First-principles data

| Formula | Space group | System | measured | Method | Remark | Result |
|---|---|---|---|---|---|---|
| K2BaTa2O7 | I4/mmm | - | - | DFT-PBEsol | - | volume 14.6 Å^3/atom |
| MnPt2 | Immm | on the lattice of VPt2 | - | DFT-PBEsol | - | density of states within about 0.2 eV of the Fermi energy 1.181 states/eV per atom; average electron speed at the Fermi level 3.394 10⁵ m/s; spin polarization ratio near the Fermi energy 49.46 %; highest spin magnetic moment among all atomic sites 3.302 μB |
| HfTiSb | P4/nmm | - | - | HSE12s | - | volume 20.0 Å^3/atom |
| Mg2Si | Fm-3m | at 6 GPa | Mg2Si (Fm-3m) at ambient pressure: highest zone-centre phonon 266.9 cm⁻¹ (300 K, infrared-active TO mode) | DFT-PBEsol | without LO-TO splitting | ω_max(Γ) 328 cm⁻¹ |
| NaAg3TiS4 | P-43m | - | - | TASK | - | m_h* (harmonic average over directions) 0.750 mₑ |
| Sr2SH2 | I4/mmm | on the lattice of Ba2SH2 | - | DFT (LDA) | - | computed smallest valence-to-conduction band gap at the same k-point 2.231 eV |
| Ru5Cu | P-62m | - | - | DFT-r2SCAN | - | volume 13.2 Å^3/atom |
| Ge5S4Se | R-3m | - | - | N12 | - | formation enthalpy -0.14 eV atom⁻¹ |
| CdCo2P2 | I4/mmm | - | - | DFT-HSE06 | without LO-TO splitting | ω_max(Γ) 519 cm⁻¹ |
| YSi2 | P6/mmm | +1.2% shear strain between [0001] and [1-100] | - | DFT-HSE06 | - | minimum optical phonon frequency ω_min at the Γ point (imaginary modes negative) 119.9 cm⁻¹ |
| Ga6NP5 | Pmm2 | - | - | v2-sregTM | - | average electron effective mass 0.12 mₑ |
| B2PSb | R3m | at 4 GPa | - | DFT-r2SCAN | - | computed VBM–CBM gap 0.46 eV |
| CuBrCl | P2/m | - | - | HSE06+D3(BJ) | - | net magnetization 0.33 μB/atom |
| Sr2Ca4TeSe5 | C2 | +1.12% shear strain between [100] and [010] | - | DFT-HSE06 | - | computed smallest valence-to-conduction band gap at the same k-point 3.385 eV; E_strain 0.335 meV per atom; stress in shear 0.333 GPa |
| Ru2Al3 | I4/mmm | -2% uniaxial strain along [100] | - | DFT-PBEsol | without LO-TO splitting | ω_max(Γ) 402 cm⁻¹ |
| BaIn2O4 | I41/amd | - | BaIn2O4 (monoclinic, P21/c): band gap 2.8 eV (powder, diffuse reflectance) | rev-vdW-DF2 | - | computed VBM–CBM gap 1.56 eV |
| Ti4Pt4In2BiSb | I-4 | +4.5% uniaxial strain along [110] | - | DFT-r2SCAN | - | lattice constant c 12.27 Å; mass density 10.35 g/cm3; avg. NN distance r_NN 2.662 Å; shortest Sb–neighbor distance in the first coordination shell 2.663 Å; distance from Sb to its farthest first-shell neighbor 2.695 Å; average strain perpendicular to the loading direction -1.317 % |
| SrGe4Se5 | Immm | - | - | DFT-HSE06 | - | volume 24.1 Å^3/atom |
| Nb2Se | P4/nmm | - | - | rVV10 | - | density of states within about 0.4 eV of the Fermi energy 0.629 states/eV per atom |
| CsCl-type ruthenium monoaluminide | - | -3.6% uniaxial strain along [001] | unstrained RuAl (Pm-3m): volume 13.39 Å³/atom (diffraction) | DFT-r2SCAN | - | volume 13.1 Å^3/atom |
| HfSiO4 (hafnium orthosilicate) | P4/nbm | - | HfSiO4 (I41/amd): volume 10.73 Å³/atom (diffraction) | PET-MAD-S 1.6+D3(BJ) (machine-learned potential) | - | volume 9.5 Å^3/atom |
| NiAs-type MgSe | P63/mmc | +3% biaxial strain in the (0001) plane | - | MACE-MPA-0 (machine-learned potential) | - | volume 22.1 Å^3/atom |
| ZnCo2Ga | Fm-3m | - | - | RPA@PBEsol | doubtful: it includes the strain energy of another functional's geometry | formation enthalpy -0.14 eV atom⁻¹ |
| Al3PSb2 | I-4m2 | +0.5% biaxial strain in the (110) plane | - | PET-OMAD-S+D3(BJ) (machine-learned potential) | - | direction-averaged lattice contribution to the thermal conductivity at room temperature 21.20 W/(m K); phonon thermal conductivity κ_ph in the plane normal to c at room temperature 23.69 W/(m K); average lattice thermal conductivity of the isotopically pure crystal at room temperature 21.45 W/(m K) |
| NbZrW | Imma | - | - | PET-MAD-S 1.6 (machine-learned potential) | - | Voigt–Reuss–Hill shear modulus 57.39 GPa; Young's modulus E in the Hill approximation 152.4 GPa; Poisson's ratio from the Hill-averaged bulk and shear moduli 0.328; longitudinal wave velocity of the polycrystalline aggregate 4.614 km/s; v_t (polycrystal) 2.335 km/s; θ_D from the mean sound velocity 290.3 K |
| Rh7In | Fm-3m | - | - | DFT-HSE06 | - | minimum optical phonon frequency ω_min at the Γ point (imaginary modes negative) 100.8 cm⁻¹ |
| CuSiO3 | Pmma | +1.5% uniaxial strain along [010] | - | rMS-RPBEl | not the ground state | highest spin magnetic moment among all atomic sites 0.696 μB |
| Pt2InSn | P4/mmm | on the lattice of Rh2InSn | - | DFT-HSE06 | - | computed VBM–CBM gap 0.00 eV |
| Cs2LiRhCl6 | P-3m1 | - | - | DFT-PBEsol | doubtful | m_h* (harmonic average over directions) 2.979 mₑ |
| Cu5Ag | F-43m | - | - | MACE-MPA-0 (machine-learned potential) | - | volume 13.4 Å^3/atom |
| Fr2NbSeCl5 | I4mm | +1.5% uniaxial strain along [001] | - | DFT-r2SCAN | - | minimum optical phonon frequency ω_min at the Γ point (imaginary modes negative) 34.58 cm⁻¹; average ε_∞ 3.198; directionally averaged long-wavelength refractive index 1.788; birefringence (n_e − n_o) 0.085 |
| TiAu2 | I4/mmm | - | - | DFT-HSE06 | without LO-TO splitting | ω_max(Γ) 220 cm⁻¹ |